Simulation summary

## Cs2Fe5Sb4 (Cmcm)
PBE results
maximum spin magnetic moment on a single atom: 2.700 μ_B

## TaTi3O8 (Cmmm, No. 65)
PBE results
remark: doubtful: the smearing may have much effect on the result
maximum spin magnetic moment on a single atom: 0.288 μ_B

## FeO (I-4m2, No. 119), pressure: 6 GPa
LDA results
remark: doubtful
maximum spin magnetic moment on a single atom: 1.302 μ_B
experiment: FeO (Fm-3m): ordered moment 4.03 μB (for Fe, for the composition Fe₀.₉₉O, at 8 K, by neutron diffraction, on a powder)

## NiO (R-3m, No. 166)
revPBE results
maximum spin magnetic moment on a single atom: 1.359 μ_B
experiment: ordered moment 2 μB (rhombohedral, for Ni, neutron diffraction)

## La2FeAlO6 (R-3), +1.5% biaxial strain in the (0001) plane
r2SCAN+rVV10 results
remark: not the ground state
maximum spin magnetic moment on a single atom: 3.944 μ_B

## EuLu2Se4 (Pnma)
PBE+U results
maximum spin magnetic moment on a single atom: 6.740 μ_B

## MnTiO3 (R3c), +3% biaxial strain in the (0001) plane
mBJ results
maximum spin magnetic moment on a single atom: 4.485 μ_B
experiment: unstrained MnTiO3 (R3c): ordered moment 3.9 μB (for Mn, at 2 K, by neutron diffraction)

## Cs2VO3F (Pnma, No. 62)
r2SCAN results
maximum spin magnetic moment on a single atom: 0.000 μ_B

## VAl3O6 (R3, No. 146), (0001) in-plane biaxial strain of +2%
PBE results
maximum spin magnetic moment on a single atom: 1.835 μ_B
average in-plane normal stress (+ tensile, − compressive): 9.199 GPa

## Ti3Zn5 (P4/mmm, No. 123)
r2SCAN+rVV10 results
remark: doubtful
maximum spin magnetic moment on a single atom: 0.798 μ_B

## Ca3Mn2O7 (Cmc21, No. 36), uniaxial [001] strain of +3%
PBEsol results
maximum spin magnetic moment on a single atom: 2.643 μ_B
elastic strain energy: 4.660 meV atom⁻¹
uniaxial stress (tension positive): 4.750 GPa

## MnPS3 (C2/m), +1.5% uniaxial strain along [010]
LDA results
maximum spin magnetic moment on a single atom: 4.002 μ_B
experiment: unstrained MnPS3 (monoclinic layered, antiferromagnetic, C2/m): ordered moment 4.43 μB (for Mn, neutron powder diffraction)

## Ca3MnRhO6 (C2/c, No. 15)
r2SCAN results
maximum spin magnetic moment on a single atom: 3.730 μ_B

## Ba2FeNbO6 (P4/mmm, No. 123), AFM, alternating (110) planes
r2SCAN results
maximum spin magnetic moment on a single atom: 3.985 μ_B

## Ag2CoMn3O8 (R3m, No. 160)
r2SCAN results
maximum spin magnetic moment on a single atom: 3.100 μ_B

## K2CoF5 (C2/m, No. 12)
r2SCAN results
maximum spin magnetic moment on a single atom: 3.200 μ_B